DFT results

| formula | symmetry | case | functional | result | observed |
|---|---|---|---|---|---|
| Ba3CaS4 | Cmmm | - | r2SCAN+rVV10 | rms displacement at 298 K (S, a) 0.104 Å; rms displacement at 298 K (S, b) 0.106 Å; rms displacement at 298 K (S, c) 0.105 Å | - |
| trigonal manganese silicon telluride | P-31c, #163 | for T = 300 K | r2SCAN+rVV10 | lattice thermal conductivity (a) 1.5 W/(m K); lattice thermal conductivity (b) 1.5 W/(m K); lattice thermal conductivity (c) 1.1 W/(m K) | thermal conductivity 1.76 W/(m K) (in the basal plane, 300 K, PPMS four-probe thermal transport) |
| cubic thallium(I) hexafluorosilicate | Fm-3m, #225 | - | r²SCAN | static permittivity 12.2 | - |
| cubic AgCr4Se8Zn | F-43m, #216 | for T = 600 K | r²SCAN | frequency below which heat is carried (50%) 33 cm-1; frequency below which heat is carried (90%) 101 cm-1 | - |
| LiSbO3 | Pnna | electrons | HSE06+SOC | Seebeck coefficient at 300 K (doping 1e+18 per cm³) -385 μV/K; Seebeck coefficient at 300 K (doping 1e+19 per cm³) -196 μV/K; Seebeck coefficient at 300 K (doping 1e+20 per cm³) -61 μV/K | - |
| monoclinic silver metaborate | Cc, #9 | free holes | HSE06+SOC | Seebeck coefficient at 300 K (doping 1e+18 per cm³) 572 μV/K; Seebeck coefficient at 300 K (doping 1e+19 per cm³) 375 μV/K; Seebeck coefficient at 300 K (doping 1e+20 per cm³) 189 μV/K; Seebeck coefficient at 300 K (doping 1e+21 per cm³) 43 μV/K | - |
| tetragonal KNaO5PrTa | P4/nmm, #129 | - | r²SCAN | highest mode slope 8.6 cm-1/GPa; highest mode Gruneisen parameter 0.84; least Gruneisen parameter of modes from 50 cm-1 0.3; bulk modulus 80 GPa | - |
| rhombohedral La6O12Pt | R-3, #148 | - | r²SCAN | mean on site force constant (La) 183 N/m; mean on site force constant (Pt) 639 N/m; mean on site force constant (O) 132 N/m | - |
| YNiAl3 | Pnma | - | r²SCAN | resistivity at 300 K 23.0 μΩ cm | - |
| cubic Cd3S4Zn | P-43m, #215 | - | r²SCAN | mean longitudinal polar phonon 37 meV | - |
| orthorhombic BeSe2Zn | Pmn21, #31 | - | r²SCAN | refractive indices for light polarised (along a) 2.432; refractive indices for light polarised (along b) 2.467; refractive indices for light polarised (along c) 2.439 | - |
| tetragonal calcium molybdenum oxide | I41/amd, #141 | for T = 300 K | r²SCAN | lattice thermal conductivity 2.7 W/(m K); isotopically pure lattice thermal conductivity 2.7 W/(m K); lattice thermal conductivity in 100 nm grains 2.3 W/(m K); lattice thermal diffusivity 1.3 mm²/s; isochoric heat capacity 2.12 MJ/(m³ K); heat capacity weighted anharmonic linewidth percent of frequency 5.1 | CaMoO4 (scheelite, I41/a): thermal conductivity 0.04 W/(cm K) (single crystal) |